Q: What does r2SCAN give for the (11-20) surface of trigonal Cd2HgS2Te [P3m1, trigonal] (film 4.3 angstroms in thickness)?
A: The ionization potential is 5.81 eV.

Task: estimate the vdW-DF result for a Se substitutional on P in orthorhombic MgCuP [Pnma, orthorhombic] (25% Se doping).
Answer: theoretical gap between filled and empty levels 0.000 eV

Task: estimate the MS2 result for the (10-10) surface of wurtzite CdSe (film 11.4 angstroms in thickness).
Answer: electron affinity 4.40 eV
As measured, CdSe (P63mc) has an electron affinity of 4.95 eV (approximate value).

Task: estimate the WC result for Ti2NbN3 [I4/mmm] (remark: doubtful: it includes the strain energy of another functional's geometry).
Answer: energy of formation -1.69 eV per atom

Task: estimate the HSE06@PBE result for the (11-20) surface of trigonal GaAl2P3 [P3m1, trigonal] (film 5.8 angstroms in thickness).
Answer: theoretical smallest direct gap 1.284 eV

Q: What does PET-OMat-S (machine-learned potential) give for the (100) surface of NiFe [C2] (8.1 Å film)?
A: The surface energy is 2.02 J/m².

Task: estimate the SevenNet-0 (machine-learned potential) result for c-Si.
Answer: volume 20.4 Å³ per atom
Measurements on it find a volume of 20.02 Å³/atom (298 K, diffraction).

Q: What does PBEsol give for CuAu-ordered In0.5Ga0.5P [P-4m2, tetragonal]?
A: The volume is 22.6 Å³ per atom.

Q: What does r2SCAN give for orthorhombic TiSi [Cmmm, orthorhombic]?
A: The energy of formation is -0.53 eV per atom.
Measurements on TiSi (Pnma) find a formation enthalpy of -159 kJ/mol.

Task: estimate the optB88-vdW result for cubic RuGe [Pm-3m, cubic] (remark: doubtful: it includes the strain energy of another functional's geometry).
Answer: energy of formation -0.14 eV per atom

Q: What does RPBE give for a neutral Ga vacancy in LuIn2GaO6 [R3] (40-atom cell)?
A: The theoretical widest gap near the Fermi level is 1.869 eV and the theoretical gap between filled and empty levels is 0.000 eV.

Q: What does r2SCAN give for the (100) surface of orthorhombic ordered Ga0.2Al0.8P [Imm2, orthorhombic] (film 3.9 angstroms in thickness)?
A: The theoretical band gap is 2.61 eV.

Task: estimate the PBE+D3 result for a Cu substitutional on Ag in cubic Mg2AgZn [Fm-3m, cubic] (1/8 substitution) (remark: doubtful: it includes the strain energy of another functional's geometry).
Answer: substitution energy 0.87 eV

Task: estimate the LDA result for the (11-20) surface of In2GaP2As [P3m1] (6.2 Å film) (remark: doubtful: it includes the strain energy of another functional's geometry).
Answer: surface energy 0.77 J/m²

Task: estimate the PBEsol result for a neutral Al-site vacancy (site 4 of 4) in rhombohedral Al4HfZrC5 [R3m, rhombohedral] (33-atom supercell) (remark: doubtful).
Answer: density of states within about 0.4 eV of the Fermi level 0.287 states/eV per atom

Task: estimate the r2SCAN result for a 2D sheet of Bi2InSbTe6 (remark: doubtful).
Answer: electron affinity 4.77 eV

Q: What does PBE give for the (11-20) surface of wurtzite LiCl (film 13.7 angstroms in thickness)?
A: The surface energy is 0.20 J/m².

Q: What does r2SCAN give for Cd3MgZn2O6 [P31m]?
A: The volume is 13.9 Å³ per atom.

Q: What does PBEsol give for triclinic Hg2Mg3ZnSe6 [P1, triclinic]?
A: The hole mass (harmonic mean over directions) is 0.270 m_e and the energy of mixing from HgZn2Se3 and HgMg2Se3 in the Imm2 structure is 3.798 meV/atom.

Task: estimate the r2SCAN result for the (11-20) surface of hexagonal CaCuP [P63/mmc, hexagonal] (film 4.0 angstroms in thickness).
Answer: electron affinity 2.68 eV

Task: estimate the PBEsol result for tetragonal TiVC2 [P4/mmm, tetragonal].
Answer: theoretical band gap 0.00 eV

Task: estimate the PET-MAD-S 1.6 (machine-learned potential) result for AlGaAs2 [P4/mmm].
Answer: shear modulus (Hill average) 41.53 GPa, Young's modulus (Hill average) 107.0 GPa and energy of mixing from AlAs and GaAs in the Fm-3m structure 1.850 meV/atom

Q: What does PBE give for the (010) surface of orthorhombic Co3NiCu [Imm2, orthorhombic] (film 7.1 angstroms in thickness)?
A: The surface energy is 2.17 J/m².

Q: What does MACE-MPA-0 (machine-learned potential) give for trigonal CoCuAl [P3m1, trigonal]?
A: The elastic constant C44 is 58.16 GPa, the Poisson's ratio (Hill average) is 0.320, the longitudinal speed of sound in a polycrystal is 5.581 km/s, the transverse speed of sound in a polycrystal is 2.869 km/s and the elastic Debye temperature is 415.8 K.